| crystal | space group | case | method | V/N [Å3/atom] | experiment |
|---|---|---|---|---|---|
| Ti$_{3}$S$_{5}$Se | P3m1, #156 | - | PBE+D3(BJ) | 18.4 | - |
| LaYPt$_{4}$Ga$_{4}$ | P4mm, #99 | under biaxial strain of -1% in the (001) plane | PBEsol | 18.3 | - |
| Mg$_{2}$PbP$_{2}$ | P-4m2, #115 | - | PBE | 22.3 | - |
| WMoO6 | P4mm | at 9 GPa | PBE | 13.5 | - |
| Ta$_{5}$VN$_{6}$ | P-6, #174 | -0.5% uniaxial strain parallel to [1-100] | PBEsol | 10.9 | - |
| AgCuSnSe$_{3}$ | Cm, #8 | -1.5% uniaxial strain parallel to [100] | MACE-MPA-0 (machine-learned potential) | 26.0 | - |
| La$_{3}$Re$_{2}$O$_{10}$ | C2/m, #12 | - | PBE | 13.7 | volume = 13.31 Å³/atom (diffraction) |
| α-aluminum fluoride | R-3c, #167 | at 6 gigapascals | PBE | 10.2 | AlF3 (R-3c) at ambient pressure: volume = 10.92 Å³/atom (diffraction) |